Simulation summary

[HSE06] GaTaV [No. 74] (remark: without LO-TO splitting): top zone-centre optical mode = 405 1/cm
[MACE-MPA-0+D3(BJ) (machine-learned potential)] CuInMn₂Te₄ [No. 121] (remark: without LO-TO splitting): top zone-centre optical mode = 184 1/cm
[PET-OMAD-S (machine-learned potential)] As₃Ga₅In₂N₄ [No. 8] (remark: without LO-TO splitting): top zone-centre optical mode = 584 1/cm
[PBEsol] AlAs₃N₃P [No. 156] (remark: without LO-TO splitting): top zone-centre optical mode = 639 1/cm
[LDA] HgTe [F-43m], -4.5% biaxial strain in the (001) plane, other dimensions held (remark: without LO-TO splitting): top zone-centre optical mode = 147 1/cm [experiment: HgTe (zinc blende, F-43m): highest zone-centre phonon 116 cm⁻¹ (film, 1.5 K, resonant Raman scattering)]
[PBEsol] HfPd₂TiW₂ [No. 44], +0.75% uniaxial strain along [010] (remark: without LO-TO splitting): top zone-centre optical mode = 293 1/cm
[PBEsol] As₂B₃In₂Sb₃ [No. 160] (remark: without LO-TO splitting): top zone-centre optical mode = 646 1/cm
[GAM] IrTi [No. 65] (remark: without LO-TO splitting): top zone-centre optical mode = 309 1/cm